{"formula": "Mg2CdZnO4", "sg": "P3m1, No. 156", "case": "P3m1-ordered, unlike-pair fraction 10%", "xc": "DFT-PBEsol", "atomic volume [Å3/atom]": 12.9}
{"formula": "hexagonal GeO2", "experiment": "volume = 13.54 Å³/atom (298 K, diffraction)", "xc": "MACE-MPA-0 (machine-learned potential)", "atomic volume [Å3/atom]": 14.4}
{"formula": "ScInAl2N4", "sg": "Pm", "xc": "PET-OMat-S (machine-learned potential)", "atomic volume [Å3/atom]": 12.9}
{"formula": "HfSnGe2O8", "sg": "I-4", "case": "+1.6% uniaxial strain along [001]", "xc": "SevenNet-l3i5 (machine-learned potential)", "atomic volume [Å3/atom]": 10.8}